* GaAlP2 in P3m1, at 4 GPa: PET-OMAD-S (machine-learned potential) volume 19.4 Å³/atom
* ordered In0.5Al0.5N in Cm, No. 8, Cm order with 54% unlike pairs: DFT (PBEsol) volume 12.8 Å³/atom
* In2GaAs2Sb in P3m1: WC volume 28.9 Å³/atom
* Ba2PbAs2 (barium lead arsenide) in Cmc21, No. 36: PET-OMat-S (machine-learned potential) volume 35.2 Å³/atom
* NiIn4 in Ccce, +2% biaxial strain in the (001) plane: SevenNet-l3i5 (machine-learned potential) (remark: doubtful: the cell's symmetry or starting geometry may have kept it from a lower structure) volume 24.0 Å³/atom
* ordered SnS1.5Se0.5 in P3m1, No. 156, -1% biaxial strain in the (0001) plane: PBE+D3(BJ) volume 22.9 Å³/atom
* YLuAlN3 in Imm2, at 4 GPa: PET-MAD-S 1.6 (machine-learned potential) volume 11.9 Å³/atom
* ordered AlP0.5As0.5 in R3m, No. 160, -1.5% uniaxial strain along [0001]: DFT (PBE) volume 22.0 Å³/atom
* ordered In0.75Ga0.25Se in P3m1, No. 156, -1% biaxial strain in the (0001) plane: PET-OMat-S+D3(BJ) (machine-learned potential) volume 27.8 Å³/atom
* Ba3TaTi2O9 in P4/mmm: MACE-MPA-0 (machine-learned potential) volume 13.7 Å³/atom
* CrSi in P213, +2% biaxial strain in the (001) plane: DFT (PBEsol) volume 12.1 Å³/atom; vs measured: unstrained CrSi (P213): volume 12.33 Å³/atom (diffraction)
* SnGeSi2O8 in Immm, at 12 GPa: DFT (PBEsol) volume 8.9 Å³/atom
* NbMoS4 (niobium molybdenum sulfide) in P-6m2, No. 187, -1% uniaxial strain along [1-100]: DFT-LDA volume 17.5 Å³/atom
* wurtzite BP: r2SCAN meta-GGA volume 11.7 Å³/atom; vs measured: BP (F-43m): volume 11.68 Å³/atom (diffraction)
* ordered W0.5Mo0.5O3 in P4/n, No. 85: PET-MAD-S 1.6 (machine-learned potential) volume 13.7 Å³/atom
* Nb4AlC3 MAX phase, at 4 GPa: DFT (PBEsol) volume 12.5 Å³/atom